Compound	Symmetry	Case	Functional	Volume [Å^3/atom]	experiment
hcp elemental ruthenium	P63/mmc, No. 194	-	EAM (force field)	13.6	volume = 13.57 Å³/atom (diffraction)
Ge3Sn3N8	Pm	-	PET-OMat-S (machine-learned potential)	14.9	-
BiGaSe2Te	R3m, No. 160	-	DFT-LDA	25.9	-
scandium ruthenium iridium phosphide (Sc3RuIr2P3)	Amm2, No. 38	-2% isotropic strain within the (010) plane	DFT-LDA	14.1	-
wurtzite aluminum monophosphide	P63mc, No. 186	-	r2SCAN meta-GGA	20.5	-
Ba2HfZrO6	P4/mmm	-1.5% uniaxial strain along [110]	SevenNet-0 (machine-learned potential)	15.0	-
CaSn2ZnS4	P4mm	-	rev-vdW-DF2	23.0	-
Zr3Nb3C2N4	P4mm	+3% biaxial strain in the (001) plane	DFT (PBE)	12.2	-
tin cadmium oxide (Sn5CdO6)	Pm, No. 6	-	r2SCAN+D3(BJ)	17.0	-
NiCu2Al3 intermetallic	Fmm2, No. 42	-	DFT (PBEsol)	14.0	-
titanium palladium nickel silicide (Ti2PdNiSi4)	Pm, No. 6	at a pressure of 3 GPa	PET-OMAD-S (machine-learned potential)	13.5	-
yttrium scandium indium nitride (YSc2InN4)	I-4m2, No. 119	+1.2% isotropic strain within the (110) plane	PET-OMat-S (machine-learned potential)	13.0	-
Al2NP	P3m1	-2.25% biaxial strain in the (10-10) plane	optB86b-vdW	14.7	-
copper indium aluminum oxide (Cu3In2AlO6)	C2/m, No. 12	+3% isotropic strain within the (010) plane	DFT (PBEsol)	12.8	-
hafnium niobium tungsten carbide (HfNb3WC5)	R3m, No. 160	+1% isotropic strain within the (0001) plane	MACE-MPA-0 (machine-learned potential)	11.5	-
Ag5NiSn2	Pmm2	+1% uniaxial strain along [100]	DFT-LDA	16.7	-
L10 NiPd	-	-	EAM (force field)	13.1	-
zinc-blende mercury(II) telluride	-	+0.8% strain applied along the [110] axis	DFT-LDA	34.0	unstrained HgTe (F-43m): volume = 33.50 Å³/atom (diffraction)
ZrSi5N8	I-4	-	DFT (PBE)	10.7	-
scandium indium aluminum nitride (Sc2In3AlN6)	Pm, No. 6	-	SevenNet-l3i5 (machine-learned potential)	11.9	-
AsCu3P	Pmm2, No. 25	-	PET-MAD-S 1.6 (machine-learned potential)	16.0	-
niobium molybdenum nitride (NbMoN2)	P-3m1, No. 164	-	AM05	10.2	-
As3Ga3In2N2	Imm2, No. 44	-1% strain applied along the [100] axis	r2SCAN+D3(BJ)	19.2	-
Ge2N4Sn	R3m, No. 160	-	DFT (PBE)	11.4	-
GeSiSn2	R3m, No. 160	at a pressure of 1 GPa	GFN1-xTB (tight binding)	27.5	-
NbWSe3Te	P3m1	-	PBE+D3(BJ)	21.6	-
cobalt tungsten phosphide (CoWP)	Pnma, No. 62	at a pressure of 6 GPa	PET-MAD-S 1.6 (machine-learned potential)	11.7	-
BaO6SnSrTi	F-43m, No. 216	at a pressure of 5 GPa	optB88-vdW	13.1	-
sodium iodide (NaI)	Fm-3m, No. 225	-	r2SCAN meta-GGA	33.8	volume = 33.90 Å³/atom (diffraction)
GaIn3Se2Te2	F222, No. 22	+0.75% isotropic strain within the (010) plane	DFT (PBE)	30.7	-
calcium zinc oxide (CaZn3O4)	R3m, No. 160	-1.2% strain applied along the [11-20] axis	SevenNet-l3i5 (machine-learned potential)	13.6	-
Ta2MoCo9 intermetallic	R3m, No. 160	-	MACE-MPA-0 (machine-learned potential)	12.0	-